DFT results

When vacancy-ordered double perovskite PtRb2I6 is calculated with PET-MAD-S 1.6 (machine-learned potential), the cell volume per atom is 40.5 A^3/atom. In experiments on it, the volume is 39.20 Å³/atom (diffraction).
We ran vdW-DF-C09 on LiNaK2SSe in Pmm2 (-1% (100) biaxial strain) and found that its cell volume per atom is 24.5 A^3/atom.
When ilmenite-type TiZnO3 is calculated with DFT (r2SCAN), the cell volume per atom is 10.3 A^3/atom.
We ran hybrid DFT (HSE06) on Ba3AlO4F in I4/mcm and found that its cell volume per atom is 16.7 A^3/atom.
We ran DFT (r2SCAN) on SrSi2 in P-3m1 and found that its cell volume per atom is 23.5 A^3/atom. As measured, SrSi2 (P4132) has a volume of 23.26 Å³/atom (diffraction).
When WTa4 in I4/m is calculated with EAM (force field), the cell volume per atom is 17.5 A^3/atom.
When GaAl2InAs2Sb2 in Pm (-0.75% (010) biaxial strain) is calculated with DFT (PBEsol), the cell volume per atom is 26.8 A^3/atom.
When Cu5Ni in P4/mmm is calculated with DFT (r2SCAN), the cell volume per atom is 11.2 A^3/atom.
We ran r²SCAN+rVV10 on CuRh3Ca2 in R-3m and found that its cell volume per atom is 17.0 A^3/atom.
When Al2BAs2Sb in Imm2 is calculated with WC, the cell volume per atom is 21.2 A^3/atom.
When P3O4Br in P4/mmm is calculated with hybrid DFT (HSE06), the cell volume per atom is 12.1 A^3/atom.
When zircon-type VScO4 in I4_1/amd is calculated with MACE-MPA-0 (machine-learned potential), the cell volume per atom is 12.3 A^3/atom. Experiment gives VScO4 (I41/amd) a volume of 11.79 Å³/atom (296 K, diffraction).